{"compound": "trigonal TiSi(P2O7)2", "space_group": "P-3", "method": "hybrid DFT (HSE06)", "calculated E_g^dir [eV]": 5.09}
{"compound": "NaSr6O6(O2)", "space_group": "P21/c", "method": "DFT (r2SCAN)", "remark": "the magnetic order is undecided", "total magnetic moment per atom [μ_B/atom]": 0.1}
{"compound": "monoclinic Sc2O2(SeO3)", "space_group": "P21/c", "method": "DD-r²SCANH with spin-orbit coupling", "calculated E_gap [eV]": 7.0}
{"compound": "perovskite barium zirconium sulfide", "space_group": "Pnma", "method": "DFT (r2SCAN)", "density ρ [g/cm3]": 4.35, "ΔE vs. competing phases [meV atom⁻¹]": -25, "cohesion energy [eV atom⁻¹]": 5.44}
{"compound": "CsCl-type PdCu", "method": "DFT (r2SCAN)", "rigidity modulus [GPa]": 50, "elastic modulus (E) [GPa]": 137}
{"compound": "rhombohedral Ba6Sb2Te3", "space_group": "R-3c", "method": "hybrid DFT (HSE06)", "calculated E_gap [eV]": 1.3}
{"compound": "MgCdAlSi2N5", "space_group": "P21", "method": "hybrid DFT (HSE06)", "formation enthalpy [eV atom⁻¹]": -1.0}
{"compound": "trigonal Cs3BiO", "space_group": "P31", "method": "r²SCAN+rVV10", "bulk modulus B [GPa]": 13}
{"compound": "tetragonal AlSbO4 (aluminum antimonate)", "space_group": "I41md", "system": "(310) facet", "method": "r²SCAN+rVV10", "remark": "may be polar", "surface energy per unit area [J m-2]": 1.9}
{"compound": "orthorhombic ZnAl2SiN4", "space_group": "Pmc21", "method": "hybrid DFT (HSE06)", "calculated E_g^dir [eV]": 5.28}
{"compound": "cubic Ru2VSi", "space_group": "Fm-3m", "method": "DFT (r2SCAN)", "mean atomic volume [Å³ per atom]": 13}
{"compound": "tetragonal GaAs (gallium arsenide)", "space_group": "P42/mnm", "observed": "GaAs (cubic, F-43m): band gap = 1.35 eV, density = 5.32 g/cm³ (298 K); GaAs (zincblende, F-43m): band gap = 1.4 eV", "method": "hybrid DFT (HSE06)", "calculated E_g^dir [eV]": 1.31, "bandgap calculated with spin–orbit coupling (SOC) [eV]": 1.20, "density ρ [g/cm3]": 4.96, "ΔE vs. competing phases [meV atom⁻¹]": 80}
{"compound": "monoclinic ordered Ga0.75Al0.25N", "space_group": "Cm", "method": "DFT (r2SCAN)", "density ρ [g/cm3]": 5.43, "ΔE vs. competing phases [meV atom⁻¹]": 5, "cohesion energy [eV atom⁻¹]": 4.78}
{"compound": "GdIn7TeSe19", "space_group": "P1", "system": "(10-1) surface", "method": "r²SCAN+rVV10", "surface energy per unit area [J m-2]": 0.1}
{"compound": "orthorhombic RbLiO", "space_group": "Pnma", "observed": "volume = 17.11 Å³/atom (diffraction)", "method": "DFT (r2SCAN)", "mean atomic volume [Å³ per atom]": 17}
{"compound": "tetragonal LuAsO4 (lutetium arsenate)", "space_group": "I41/a", "method": "DFT (r2SCAN)", "rigidity modulus [GPa]": 84, "elastic modulus (E) [GPa]": 216}
{"compound": "rhombohedral Mn3WO6", "space_group": "R-3", "method": "DFT (r2SCAN)", "formation enthalpy [eV atom⁻¹]": -2.1}
{"compound": "orthorhombic LaPtGa2", "space_group": "Cmcm", "system": "(112) facet", "method": "DFT (r2SCAN)", "electron work function [eV]": 3.5}
{"compound": "tetragonal La2CoO4", "space_group": "I4/mmm", "observed": "La2CoO4 (phase not stated): ordered moment = 2.9 μB (single crystal, for Co, same in both magnetic phases, not corrected for zero-point reduction, neutron diffraction)", "method": "DFT (r2SCAN)", "max. atomic moment [Bohr magnetons]": 2.38, "μ_0M [T]": 0.00}
{"compound": "antiperovskite Co3SnC", "space_group": "Pm-3m", "method": "DFT (r2SCAN)", "bulk modulus B [GPa]": 220}
{"compound": "triclinic As2S11", "space_group": "P1", "method": "r²SCAN+D4", "rigidity modulus [GPa]": 6, "elastic modulus (E) [GPa]": 15}
{"compound": "hexagonal SmPd6Ge4", "space_group": "P-6m2", "system": "(20-21) facet", "method": "RPBE", "ΔE_C (RPBE) [eV]": 3.02, "*CH3 adsorption energy ΔE from RPBE [eV]": 0.44, "energy of adsorption of C minus that of CH3 using the Hammer–Hansen–Nørskov revised PBE (RPBE) functional [eV]": 2.59}
{"compound": "cubic Ba3NTe", "space_group": "Pm-3m", "method": "DFT (r2SCAN)", "bulk modulus B [GPa]": 38}
{"compound": "PbSnP4N8", "space_group": "Pc", "method": "G0W0 from r²SCAN (with r²SCAN's spin-orbit coupling added)", "smallest direct bandgap in single-shot GW (G₀W₀) with spin–orbit effects [eV]": 4.04, "calculated direct QP gap minus fundamental QP gap (G_0W_0, SOC included) [eV]": 0.23}
{"compound": "Nb2MoO3", "space_group": "P4/mmm", "method": "DFT-PBEsol", "density ρ [g/cm3]": 7.63, "ΔE vs. competing phases [meV atom⁻¹]": 165, "N(E_F) [per eV per atom]": 0.49}
{"compound": "Ba4CaLaFe6O16", "space_group": "P4/mmm", "system": "interstitial O", "method": "r²SCAN+U", "interstitial oxygen binding energy [eV]": 0.23, "volume occupied by a single inserted O atom [Å^3]": -3.9, "change in total magnetization of the cell upon insertion of one O atom [Bohr magnetons]": 0.00, "unsigned volume change induced by one extra oxygen atom [Å^3]": 3.9}
{"compound": "tetragonal Hg3Zn3Se4S2", "space_group": "I-42d", "system": "(105) facet", "method": "DFT (r2SCAN)", "remark": "perhaps lowered by a distortion", "surface energy per unit area [J m-2]": 0.4}
{"compound": "monoclinic Be2GaPN4", "space_group": "Pc", "method": "hybrid DFT (HSE06)", "calculated E_gap [eV]": 6.5}
{"compound": "rhombohedral Ba4Zn4Ge19", "space_group": "R3c", "system": "(0001) facet", "method": "DFT (r2SCAN)", "remark": "may be polar", "surface energy per unit area [J m-2]": 0.7}
{"compound": "tetragonal PbLa2S4", "space_group": "I-42d", "system": "interstitial H atom (H_i)", "method": "r²SCAN, against HSE06's band edges", "donor CTL below the CB minimum [eV]": 0.88, "acceptor level above the VBM [eV]": 1.91, "ionisation energy of the defect's deepest level with respect to the closer band edge [eV]": 0.88}
{"compound": "La3Nd2Ge3", "space_group": "P63/mcm", "method": "DFT (r2SCAN)", "bulk modulus B [GPa]": 55}
{"compound": "triclinic CsBaSr2Mg7Al9N16", "space_group": "P1", "system": "(010) facet", "method": "DFT (r2SCAN)", "remark": "may be polar", "surface energy per unit area [J m-2]": 1.3}